Computed values

Q: What does r²SCAN give for the orthorhombic GaIn2Sb3 (010) surface in Imm2 (20.3 Å slab)?
A: The ionization potential is 4.62 eV.

Q: What does PBE+D3(BJ) give for the rhombohedral ZnHgTe2 (11-20) surface in R3m (4.4 Å slab)?
A: The ionization potential is 5.13 eV.

Task: estimate the PW91 result for a (010) film of GaAl2As3 (about 12 Å thick ({110} on the underlying cubic axes), with Sb for the outermost As).
Answer: ionization potential 4.63 eV

Task: estimate the HSE06@PBE result for the rhombohedral CdGeO3 (11-20) surface in R-3c (7.9 Å slab).
Answer: ionization potential 7.77 eV

Task: estimate the DFT-LDA result for a (0001)-oriented film of SiO2 (~7 Å thick, outermost O replaced by Se).
Answer: ionization potential 6.59 eV

Task: estimate the r²SCAN result for the cubic SnS2 (001) surface in Fd-3m (7.8 Å slab).
Answer: ionization potential 6.21 eV
Experiment gives SnS2 (2H polytype, hexagonal layered, P-3m1) an ionisation energy of 6.44 eV (single crystal, (001) face, 300 K, XPS valence band and secondary electron cut-off).

Q: What does GGA-PBE give for the rhombohedral Al2PAs (11-20) surface in R3m (5.9 Å slab)?
A: The ionization potential is 5.54 eV.

Task: estimate the GGA-PBEsol result for the anatase HfO2 (001) surface (5.2 Å slab).
Answer: ionization potential 5.90 eV

Q: What does PBE+D3(BJ) give for a 2D slab of monoclinic SnTi2ZrS8 in Pm (layer number N = 1)?
A: The ionization potential is 6.19 eV.

Task: estimate the GGA-PBE result for the (100) surface of Sr2MgWO6 in I4/m (5.6 Å film).
Answer: ionization potential 4.86 eV

Task: estimate the GGA-PBE result for the PbFCl-type SrFBr (100) surface (4.2 Å slab).
Answer: ionization potential 7.28 eV

Task: estimate the rev-vdW-DF2 result for a 2D slab of alpha-GeS (N = 2 layers).
Answer: ionization potential 5.12 eV
When GeS (orthorhombic layered, Pnma) is measured, the ionisation energy is 5.74 eV (XPS).

Task: estimate the GGA-PBEsol result for the alpha-cristobalite-like CO2 (001) surface in P4_12_12 (5.6 Å slab).
Answer: ionization potential 9.02 eV

Q: What does HSE06@PBE give for the (001) surface plane of thenardite (Na2SO4) in Fddd (6.2 Å slab)?
A: The ionization potential is 8.37 eV.

Q: What does HSE06@PBE give for a 2D slab of monoclinic MoWTe4 in C2/m (layer number N = 1)?
A: The ionization potential is 4.86 eV.

Task: estimate the DFT-LDA result for a 2D slab of monoclinic NbS2Cl2 in C2/m (N = 2 layers).
Answer: ionization potential 5.73 eV